Calculated properties

Compound & Symmetry & experimental value & Functional & Formation energy [eV per atom] \\
\hline
Sc$_{3}$CuGa$_{2}$ & P-3m1, no. 164 & - & DFT-r2SCAN & -0.54 \\
Cu$_{16}$Zn$_{8}$Sn$_{7}$WS$_{32}$ & Cm, no. 8 & - & r2SCANh & -0.59 \\
CdSnSbAs & Cc & - & DFT-r2SCAN & -0.14 \\
cubic GeTe & Fm-3m & GeTe (R3m): formation enthalpy = -49.6 kJ/mol (at 298 K) & r2SCANh & 0.02 \\
AgBi$_{5}$Nb$_{4}$O$_{18}$ & Cm, no. 8 & - & DFT-r2SCAN & -2.10 \\
Sr6YSc(BO3)6 & R-3 & - & DFT-r2SCAN & -3.19 \\
ZrZnGe$_{2}$ & P4/mmm, no. 123 & - & DFT-r2SCAN & -0.29 \\
Ge$_{3}$TeSe$_{2}$ & P3m1, no. 156 & - & r2SCAN+rVV10 & -0.13 \\
Ag$_{4}$Zn$_{7}$In$_{4}$SnTe$_{16}$ & I-4, no. 82 & - & DFT-HSE06 & -0.45 \\
Sc$_{3}$Bi$_{2}$S & Immm, no. 71 & - & DFT-r2SCAN & -1.17 \\
W$_{5}$N$_{6}$ & P6$_{3}$/mcm, no. 193 & - & r2SCAN+rVV10 & -0.58 \\
CaLaAl & P6$_{3}$/mmc, no. 194 & - & DFT-r2SCAN & -0.33 \\
MnIr$_{3}$Al$_{4}$ & Pmmm, no. 47 & - & DFT-r2SCAN & -0.83 \\
Ir3Zn & Imm2 & - & DFT-r2SCAN & -0.12 \\
BaSb$_{2}$ & P2$_{1}$/m, no. 11 & - & r2SCAN+rVV10 & -0.90 \\
BiCo8O4(PO4)3F4 & P1 & - & r2SCAN+U & -1.88 \\
RbDyMgSe$_{3}$ & Cmcm, no. 63 & - & DFT-r2SCAN & -1.82 \\
K$_{2}$SnSe$_{3}$ & P-1, no. 2 & - & r2SCAN+rVV10 & -1.04 \\
Ba$_{2}$(C$_{3}$O$_{3}$N$_{3}$)(OCN) & P-1, no. 2 & - & DFT-HSE06 & -1.27 \\
BaSrZnWO$_{6}$ & F-43m, no. 216 & - & r2SCAN+rVV10 & -2.76 \\
Cu$_{8}$Ti$_{15}$GeO$_{40}$ & P1, no. 1 & - & DFT-HSE06 & -2.46 \\
YAlO$_{3}$ & Pnma, no. 62 & formation enthalpy = -1813.4 kJ/mol (perovskite, 298 K) & DFT-PBEsol & -3.43 \\
La$_{2}$HfN$_{3}$ & Immm, no. 71 & - & DFT-r2SCAN & -1.55 \\
ordered Hf$_{0.25}$Ti$_{0.75}$N & R-3m, no. 166 & - & DFT-r2SCAN & -1.92 \\